At the r2SCAN meta-GGA level, a 2D sheet of ZrSn₂S₃Se₃ shows a calculated electronic band gap of 0.75 eV.

At the HSE06@PBE level, trigonal calcium hafnium molybdenum oxide (CaHfMoO₆) (P312, No. 149) shows a calculated electronic band gap of 4.54 eV.

According to PBE0@PBE, monoclinic ordered Sn₀.₂₅Ge₀.₇₅Se₀.₅Te₀.₅ (Pm, No. 6) has a calculated electronic band gap of 1.17 eV.

According to DFT (PBEsol), monoclinic ordered Cd₀.₈₇₅Hg₀.₁₂₅Te (Cm, No. 8) has a calculated electronic band gap of 0.46 eV.

At the GLLB-SC level, 4H-ZnS (P63mc) (-4.5% biaxial strain in the (0001) plane) shows a calculated electronic band gap of 3.41 eV. As measured, unstrained ZnS (4H, P63mc) has a band gap of 3.85 eV.

At the DFT (PBEsol) level, tetragonal sodium lanthanum tin oxide (NaLaSn₂O₆) (I4̄2m, No. 121) (under biaxial strain of +2% in the (110) plane, other dimensions fixed) shows a calculated electronic band gap of 1.54 eV.

According to HSE06 hybrid DFT, hexagonal calcium mercury tin selenide (CaHgSnSe₃) (P6̄, No. 174) (using the CaHgGeSe₃ cell parameters) has a calculated electronic band gap of 0.68 eV.

According to PBE+D3(BJ), VSnS4 (P-3m1) (+1% uniaxial strain along [1-100], other dimensions held) has a calculated electronic band gap of 0.00 eV.

At the HSE06@PBE level, orthorhombic strontium arsenide (Sr₃As₄) (Fdd2, No. 43) shows a calculated electronic band gap of 1.16 eV.

According to r2SCAN+D3(BJ)-ATM+SOC, cubic Zr₄CN₃ (Pm3̄m, No. 221) (biaxially strained by +1.2% in the (001) plane) has a calculated electronic band gap of 0.00 eV.

According to DFT (PBE), trigonal MnAs₂O₆ (P3̄1m, No. 162) (uniaxial strain ε = -1.6% along [112̄0]) (remark: doubtful) has a calculated electronic band gap of 0.55 eV.

At the r2SCAN meta-GGA level, rhombohedral SbAs (R3m, No. 160) (shear strain of +1.5% between the [112̄0] and [0001] directions) shows a calculated electronic band gap of 0.00 eV. Experimentally, unstrained SbAs (R3m) has a band gap of 0 eV (metallic, no gap).

According to DFT (PBE), Sc3PbC (Pm-3m) (-0.75% biaxial strain in the (001) plane) has a calculated electronic band gap of 0.00 eV.

At the PBE0 level, tetragonal potassium aluminum telluride (KAlTe₂) (I4/mcm, No. 140) shows a calculated electronic band gap of 3.02 eV.

At the HSE06 hybrid DFT level, rhombohedral ordered MgSn₀.₅Ge₀.₅O₃ (R3, No. 146) (using the Mg₂TiGeO₆ cell parameters) shows a calculated electronic band gap of 5.15 eV.

According to DFT-LDA, trigonal TaSn₂S₃Se₃ (P3m1, No. 156) has a calculated electronic band gap of 0.00 eV.

According to SCAN, hexagonal titanium tin oxide (TiSnO₄) (P6₃mc, No. 186) has a calculated electronic band gap of 4.46 eV.

According to DFT-LDA, WZrS3Se (P3m1) (+2.4% biaxial strain in the (0001) plane, other dimensions held) has a calculated electronic band gap of 0.00 eV.

At the HSE06@PBE level, orthorhombic tungsten oxide (WO₃) (Pbca, No. 61) shows a calculated electronic band gap of 2.97 eV. In the lab, WO3 (phase not stated) shows a band gap of 2.8 eV (indirect, approximate).

At the GW (G0W0 from PBE) level, hexagonal ordered Sc₀.₅Al₀.₅N (P6̄m2, No. 187) (using the InAlN₂ cell parameters) shows a calculated electronic band gap of 2.60 eV.

According to r2SCAN+rVV10, monoclinic tungsten titanium vanadium oxide (WTiV₂O₈) (C2/m, No. 12) has a calculated electronic band gap of 0.00 eV.

According to DFT-LDA, hexagonal cobalt nickel germanide (Co₄NiGe) (P6̄m2, No. 187) (external pressure of 5 GPa) has a calculated electronic band gap of 0.00 eV.

At the HSE06@PBE level, zinc-blende CdTe (F4̄3m, No. 216) shows a calculated electronic band gap of 1.45 eV. As measured, CdTe (F-43m) has a band gap of 1.4 eV (p-type electrode).

According to GW (G0W0 from PBE), tetragonal ordered RbCl₀.₅Br₀.₅ (P4/mmm, No. 123) has a calculated electronic band gap of 6.44 eV.